DFT results

Formula & Space group & System & Theory & Remark & Result & experimental value \\
\hline
titanium tritelluride (TiTe$_3$) & P2$_1$/m & +3% uniaxial strain along [100], other dimensions held & rev-vdW-DF2 & - & density of states within about 0.2 eV of the Fermi level 0.409 states/eV per atom; uniaxial stress, positive in tension 2.561 GPa & - \\
Sc$_5$Sb$_4$S & I4/m & - & SOGGA & - & volume 22.7 Å³/atom & - \\
Cs2UI6 & P-3m1 & - & PBEsol+SOC & doubtful: the gap is so narrow that the bands may be crossed or inverted & computed band gap 0.10 eV & - \\
CuAu$_2$In$_2$ & P-3m1 & - & DFT (r2SCAN) & - & density 11.55 g/cm³; mean distance to the nearest neighbour 2.767 Å; lattice constant a 4.502 Å; lattice constant c 5.626 Å; mean distance from the Cu site to its 6 nearest neighbours 2.751 Å & - \\
Y2ZnSnN4 & Pm & - & hybrid DFT (HSE06) & - & computed band gap 1.15 eV & - \\
BaZnGe$_2$O$_6$ & R-3 & - & rigid-ion Morse (force field) & - & volume 14.4 Å³/atom & - \\
Zr2Ti4GeAs2 & Amm2 & - & LDA (VWN) & - & computed band gap 0.00 eV & - \\
Ni3Au2AgIn2 & Amm2 & on the lattice of Ni3Au2AgBi2 & DFT-PBEsol & - & density of states within about 0.2 eV of the Fermi level 0.676 states/eV per atom & - \\
C$_{30}$H$_{18}$ & P2$_1$/c & at 6 GPa & SCC-DFTB+LJ (tight binding) & - & computed smallest direct gap 2.809 eV & - \\
Sb$_2$GeTe$_4$ & I-4m2 & - & DFT (r2SCAN) & - & density 6.166 g/cm³; mean distance to the nearest neighbour 3.009 Å; lattice constant a 6.077 Å; lattice constant c 12.06 Å; mean distance from the Sb site to its 6 nearest neighbours 3.045 Å & Sb2GeTe4 (stable, layered, R-3m): density = 6.467 g/cm³ (calculated from lattice parameters) \\
Sn$_2$CdS$_3$ & Cmmm & Cmmm order & DFT (r2SCAN) & - & density 5.351 g/cm³; mean distance to the nearest neighbour 2.794 Å; lattice constant a 5.708 Å; lattice constant b 17.00 Å; lattice constant c 5.706 Å & - \\
Sr$_2$IrGe & R3m & - & hybrid DFT (HSE06) & - & lowest optical phonon at the zone centre (negative if imaginary) 78.05 cm⁻¹ & - \\
Mg$_2$LuSbO$_6$ & R3 & on the lattice of Mg2ScSbO6 & DFT-PBEsol & - & mean electron mass 0.41 m_e & - \\
WN & P63/mmc & - & mBEEF & - & volume 9.9 Å³/atom & WN (P-6m2): volume = 10.23 Å³/atom (diffraction) \\
LiNbRuPb & F-43m & - & DFT (LDA) & - & hole mass (harmonic mean over directions) 0.609 m_e; shear modulus (Hill average) 58.13 GPa; Young's modulus (Hill average) 156.1 GPa; elastic constant C11 222.5 GPa; elastic constant C12 136.7 GPa & - \\
Cu2HgZrS2Te2 & C2 & - & PET-OMat-S (machine-learned potential) & without LO-TO splitting & top optical phonon 340 cm-1 & - \\